First-principles data

formula; space group; case; theory; calculated E_g [eV]; experiment
ZnCdSSe; P3m1; at a pressure of 2 GPa; PBEsol; 0.6; Cd0.5Zn0.5S0.5Se0.5 (wurtzite, P63mc): band gap = 2.43 eV (film, 300 K, optical transmission)